First-principles data

According to DFT-PBE, antifluorite lithium sulfide (-2.4% biaxial strain in the (111) plane) has an electron effective mass of 0.39 m_e.
According to DFT-PBEsol, L12 GeNi₃ in Pm-3m (+0.8% uniaxial strain along [111]) (remark: doubtful) has a resistivity at 300 K of 37.4 μΩ cm.
According to DFT-PBE, hexagonal sodium (Na) in P6₃/mmc has a density of states within about 0.2 eV of the Fermi level of 0.463 states/eV per atom and a mean Fermi velocity of 10.64 10⁵ m/s.
At the DFT (LDA) level, ScNi in Pm-3m (at 12 GPa) shows a density of states within about 0.2 eV of the Fermi level of 0.584 states/eV per atom and a mean Fermi velocity of 6.494 10⁵ m/s.
At the DFT-r2SCAN level, zinc-blende gallium phosphide in F-43m (+1% biaxial strain in the (001) plane) shows a hole mass (harmonic mean over directions) of 0.220 m_e, an energy relative to the unstrained cell of 1.881 meV/atom and a mean in-plane stress, positive in tension of 1.478 GPa. As measured, unstrained GaP (F-43m) has a hole mass of 0.6 m_e (single value).
At the DFT-PBE level, cubic diruthenium phosphide (Ru₂P) in Fm-3m shows a volume of 14.2 Å³/atom. Measurements on Ru2P (Pnma) find a volume of 13.09 Å³/atom (diffraction).
At the DFT-PBEsol level, tetragonal CoCu₂Ti in P4mm shows a bulk modulus of 177 GPa.
At the DFT-r2SCAN level, hexagonal CN₂TaW₂ in P-6m2 (on the lattice of TaNb2CN2) shows a resistivity at 300 K of 24.8 μΩ cm.
According to PBE0@PBE, cubic cadmium fluoride has a calculated smallest direct gap of 6.445 eV. Measurements on it find a smallest direct gap of 8.7 eV.
At the DFT-r2SCAN level, hexagonal N₂NbTi in P-6m2 (on the lattice of TiMoN2) shows a resistivity times mean free path, ρλ (in the basal plane) of 10.15 10⁻¹⁶ Ω m² and a resistivity times mean free path, ρλ (along c) of 21.49 10⁻¹⁶ Ω m².
According to DFT-PBEsol, half-Heusler NiSiTi (at 10 GPa) has a lowest optical phonon at the zone centre (negative if imaginary) of 332.6 cm⁻¹, a mean lattice thermal conductivity at 300 K of 47.20 W/(m K) and a mean lattice thermal conductivity at 300 K with a single isotope of each element of 53.51 W/(m K).
At the DFT-r2SCAN level, rhombohedral Ga₂PSb in R-3m shows a formation energy of 0.01 eV/atom.
At the PET-OMAD-S (machine-learned potential) level, cubic AuIn₂ in Fm-3m (at 4 GPa) (remark: without LO-TO splitting) shows a highest zone-center phonon of 135 cm-1.
At the MACE-MPA-0 (machine-learned potential) level, trigonal HfNW in P3m1 shows a formation energy of -0.73 eV/atom.
According to MACE-MPA-0 (machine-learned potential), Zn3Ga2 in R-3m has a lowest optical phonon at the zone centre (negative if imaginary) of 55.58 cm⁻¹.
At the SCAN level, rhombohedral BeK₄P₂ in R-3m shows a calculated band gap of 1.58 eV.
At the TASK level, Al3P2Sb in I-4m2 (remark: doubtful) shows an electron effective mass of 0.34 m_e.
According to PET-OMAD-S (machine-learned potential), B2 AgY (remark: without LO-TO splitting) has a highest zone-center phonon of 126 cm-1.
According to DFT-r2SCAN, tetragonal In₂NP in P-4m2 has a density of 5.632 g/cm³, a mean distance to the nearest neighbour of 2.304 Å, a lattice constant a of 3.863 Å, a lattice constant c of 5.425 Å and a mean distance from the P site to its 4 nearest neighbours of 2.495 Å.
According to PET-OMAD-S (machine-learned potential), tetragonal CaLa in P4/mmm has a volume of 37.6 Å³/atom.
At the DFT-r2SCAN level, cubic Li₂SbTl in Fm-3m shows a formation energy of -0.49 eV/atom.
According to SCAN, zinc-blende InP in F-43m (+3% uniaxial strain along [001], other dimensions held) has a calculated band gap of 0.76 eV. Experiment gives unstrained InP (zincblende, F-43m) a band gap of 1.34 eV (300 K, direct).
According to PET-MAD-S 1.6+D3(BJ) (machine-learned potential), tetragonal CdS₂Zn in P-4m2 (at 0.5 GPa) has a volume of 21.8 Å³/atom.
According to DFT (LDA), rock-salt calcium selenide (at 2 GPa) has an electron effective mass of 0.36 m_e.